Simulation summary

Compound  Space group  System  Method  Remark  Result  measured
MoReS4  Pm  -  rev-vdW-DF2  -  DOS within ~0.2 eV of E_F 0.483 states/eV per atom  -
AgIn  P-6m2  -  PBE  -  DOS within ~0.2 eV of E_F 0.310 states/eV per atom; mean magnitude of the group velocity on the Fermi surface 11.09 10⁵ m/s  -
PdNiGe2  Pmn2_1  -  PBE  -  DOS within ~0.2 eV of E_F 0.261 states/eV per atom  -
rock-salt SnAs (110) surface  Fm-3m  slab thickness = 12.1 Å  PBEsol  doubtful  DOS within ~0.2 eV of E_F 0.428 states/eV per atom  -
InAlSe2Te  Cm  2D slab, 2-layer stack  LDA  -  DOS within ~0.2 eV of E_F 0.143 states/eV per atom  -
Y2Pd2Pb (100) surface  P4/mbm  slab thickness = 3.9 Å  PBEsol  doubtful  DOS within ~0.2 eV of E_F 0.758 states/eV per atom  -
TiNbSi4  F222  (110) surface, 6.2 Å film  PBEsol  -  DOS within ~0.2 eV of E_F 0.657 states/eV per atom  -
NbMo5  -  (100) thin film, ≈8-Å-thick layer, film plane {111} in the underlying cubic frame, outermost Mo exchanged for W  PBE  -  DOS within ~0.2 eV of E_F 0.840 states/eV per atom  -
Ti2W3 (100) surface  C2/m  slab thickness = 19.3 Å  PBEsol  -  DOS within ~0.2 eV of E_F 1.109 states/eV per atom  -
NbAlMo (11-20) surface  P3m1  slab thickness = 9.0 Å  r²SCAN+SOC  -  DOS within ~0.2 eV of E_F 0.834 states/eV per atom  -
MoSeTe  Pnma  2D slab, 3-layer stack  PBE+D3(BJ)  doubtful  DOS within ~0.2 eV of E_F 0.245 states/eV per atom  -
B2 WMo (110) surface  -  slab thickness = 17.9 Å  LDA  -  DOS within ~0.2 eV of E_F 0.657 states/eV per atom  -
TiN (001) surface  -  slab thickness = 8.4 Å  AM05  -  DOS within ~0.2 eV of E_F 0.534 states/eV per atom  -
D022 TiAl3  I4/mmm  (100) surface, 5.7 Å film  PBE  -  DOS within ~0.2 eV of E_F 0.881 states/eV per atom  -
Co  Fm-3m  -  PBEsol  -  DOS within ~0.2 eV of E_F 1.142 states/eV per atom; mean magnitude of the group velocity on the Fermi surface 3.742 10⁵ m/s; degree of spin polarisation around E_F -73.82 %; highest spin moment of any atom 1.612 μB  Co (cubic close-packed (fcc), nanocrystalline, Fm-3m): ordered moment 1.8 μB (film, 21.6 nm, for Co, 300 K, SQUID magnetometry)
NiCu (100) surface  C2/m  slab thickness = 12.1 Å  vdW-DF-C09  -  DOS within ~0.2 eV of E_F 1.133 states/eV per atom; degree of spin polarisation around E_F -50.53 %; highest spin moment of any atom 0.345 μB  -
ZrGa3  -  (100) thin film, approximately 10 Å thick, with Cd on the outermost Ga sites  r²SCAN  -  DOS within ~0.2 eV of E_F 0.583 states/eV per atom  -
WTiC2 (11-20) surface  R-3m  slab thickness = 6.1 Å  r²SCAN  -  DOS within ~0.2 eV of E_F 0.402 states/eV per atom  -
NbWTe4  Cm  2D slab, 4-layer stack  rev-vdW-DF2  -  DOS within ~0.2 eV of E_F 0.513 states/eV per atom  -
Nb2CN  Imm2  (100) surface, 8.9 Å film  PBEsol  -  DOS within ~0.2 eV of E_F 0.631 states/eV per atom  -
AgInTe2 (11-20) surface  R-3m  slab thickness = 6.3 Å  r²SCAN  -  DOS within ~0.2 eV of E_F 0.477 states/eV per atom  -
NbH (001) surface  I4/mmm  slab thickness = 11.8 Å  PBEsol  -  DOS within ~0.2 eV of E_F 0.862 states/eV per atom  -
Ba (111) surface  Fm-3m  slab thickness = 14.3 Å  LDA  doubtful  DOS within ~0.2 eV of E_F 1.677 states/eV per atom  -
WGeSi (110) surface  I4mm  slab thickness = 4.6 Å  rev-vdW-DF2  -  DOS within ~0.2 eV of E_F 0.873 states/eV per atom  -